Ba5P4 (Pnma): theory against experiment

Volume: calculated: DFT-PBEsol 31.65 Å³/atom; r²SCAN+rVV10 32.25 Å³/atom | lab: 32.10 Å³/atom (diffraction)